Computed values

SrCuH4 [I4/mcm] / r²SCAN / average DOS within approximately ±0.4 eV of the Fermi level: 0.321 states/eV per atom
chalcopyrite AgGaSe2 / r²SCAN / volume per atom: 24.9 Å^3/atom; vs measured: volume = 24.42 Å³/atom (diffraction)
Rh2CuTi3 [Cmmm] / HSE (remark: without LO-TO splitting) / maximum zone-center phonon frequency (no LO-TO splitting): 277 cm^-1
Zr6Ag3AlIn2 [Cmmm] / r²SCAN / volume per atom: 20.3 Å^3/atom
TiMo5AlAg [Pmm2] / PET-MAD-S 1.6 (machine-learned potential) / heat of formation: 0.02 eV per atom
Pd3PtAg2S6 [P-3m1], P = 4 GPa / HSE / volume per atom: 17.8 Å^3/atom
Cd2Hg2ZnSe5 [R3m] / Hartree-Fock / volume per atom: 30.1 Å^3/atom
LaZr3Al8 [P3m1] / GGA-PBEsol (remark: doubtful) / resistivity ρ at 300 K: 49.8 μΩ-cm
PtAg2Cu3 [P2/m], at the lattice parameters of NiAg2Cu3 / r²SCAN / average nearest-neighbor distance ⟨dNN⟩: 2.531 Å / average Pt-site bond length (12 nearest neighbors): 2.676 Å
HgSnSe2 [P4/mmm] / r²SCAN / volumetric mass density: 7.856 g/cm3 / average nearest-neighbor distance ⟨dNN⟩: 2.928 Å / lattice parameter a: 4.151 Å / c-axis lattice parameter: 5.855 Å / average Hg-site bond length (6 nearest neighbors): 2.932 Å
ZnSiS3 [R-3] / SevenNet-l3i5 (machine-learned potential) / volume per atom: 20.5 Å^3/atom
TiRuCN [R-3m] / GGA-PBEsol / average DOS within approximately ±0.2 eV of the Fermi level: 0.813 states/eV per atom
tilasite (CaMgAsO4F) / GGA-PBEsol / volume per atom: 12.1 Å^3/atom; vs measured: volume = 12.11 Å³/atom (diffraction)
PbHg2MgTe4 [I-4] / HSE / calculated band-gap energy: 1.30 eV
Ag7Cu [Fmmm] / GGA-PBEsol (remark: without LO-TO splitting) / maximum zone-center phonon frequency (no LO-TO splitting): 188 cm^-1
VPt3Zn2 [P4/mmm] / GGA-PBEsol / minimum optical phonon frequency ω_min at the Γ point (imaginary modes negative): 56.87 cm^-1
In2AlGaAs2Sb2 [Pm] / r²SCAN / average As-site bond length (4 nearest neighbors): 2.593 Å
Sr2PdAl2Ga [P-6m2] / OFR2 / volume per atom: 25.4 Å^3/atom
double perovskite Cs2NaScBr6 [Fm-3m] / SevenNet-0 (machine-learned potential) / volume per atom: 35.9 Å^3/atom
MgHg2ZnTe4 [R3m] / MACE-MPA-0 (machine-learned potential) (remark: without LO-TO splitting) / maximum zone-center phonon frequency (no LO-TO splitting): 246 cm^-1
Fe5Ga [C2/m] / optB88-vdW / net magnetic moment μ: 1.86 Bohr magnetons per atom
Mg3Ir2PtIn3 [P-62m] / GGA-PBEsol / single-crystal elastic constant C33: 142.2 GPa / single-crystal elastic constant C44: 46.98 GPa / Voigt-Reuss-Hill Poisson ratio ν_VRH: 0.326 / longitudinal wave velocity of the polycrystalline aggregate: 4.138 km s⁻¹ / polycrystalline shear wave velocity: 2.102 km s⁻¹ / Debye temperature (elastic): 270.5 K
A15 V3Pt [Pm-3n] / PET-OMat-S (machine-learned potential) (remark: without LO-TO splitting) / maximum zone-center phonon frequency (no LO-TO splitting): 297 cm^-1
SiSeH2 [Cm] / rVV10 / volume per atom: 19.9 Å^3/atom